SnSi₃ [P4̄m2]
functional: GW (G0W0 from PBE)
calculated minimum direct band gap: 0.932 eV

anatase-type stannic oxide
functional: PBEsol0
calculated minimum direct band gap: 4.016 eV
measured: SnO2 (tetragonal, P42/mnm): band gap 3.6 eV

Mg₂SnGeO₆ [R3]
functional: PBE
calculated minimum direct band gap: 2.834 eV

Sc₃InAl₂N₆ [Cm], +1.5% isotropic strain within the (001) plane
functional: HSEsol
calculated minimum direct band gap: 2.261 eV

In₅GaP₆ [Pm]
functional: GW (G0W0 from PBE)
calculated minimum direct band gap: 1.362 eV

MgCdO₂ [P4/mmm]
functional: RPBE
calculated minimum direct band gap: 1.692 eV

NaYbS₂ [R3̄m], at the lattice parameters of NaYbSe₂
functional: mBJ+SOC
remark: 4f levels left out
calculated minimum direct band gap: 4.536 eV

PtSSe, 2D sheet, in-plane strain: -0.8%, biaxial
functional: GFN1-xTB (tight binding)
calculated minimum direct band gap: 1.400 eV

MoSSe [P-6m2]
functional: r2SCAN+D3(BJ)-ATM
calculated minimum direct band gap: 0.823 eV

zirconium(IV) selenide [I4₁/amd]
functional: HSE06
calculated minimum direct band gap: 0.887 eV
measured: ZrSe2 (P-3m1): smallest direct gap 1.61 eV

Pb₂SnTiO₆ [P4mm]
functional: HSE06
calculated minimum direct band gap: 3.328 eV

wurtzite AlSb [P63mc]
functional: r2SCAN
calculated minimum direct band gap: 1.333 eV
measured: AlSb (zincblende, F-43m): smallest direct gap 2.22 eV

MgCd₂ZnTe₄ [Cm]
functional: GLLB-SC
calculated minimum direct band gap: 1.877 eV

M'-type yttrium orthotantalate, -0.75% isotropic strain within the (001) plane
functional: HSE06@PBE
calculated minimum direct band gap: 6.389 eV
measured: unstrained YTaO4 (C2/c): band gap 5.0 eV (transmittance)

ScInN₂ [P4/mmm], ε_[110] = +3.6%, uniaxial
functional: GW (G0W0 from PBE)
calculated minimum direct band gap: 0.967 eV

magnesium dichloride [P4₂/mnm], +2% isotropic strain within the (001) plane
functional: PBEsol
calculated minimum direct band gap: 4.314 eV
measured: unstrained MgCl2 (R-3m): band gap 9.2 eV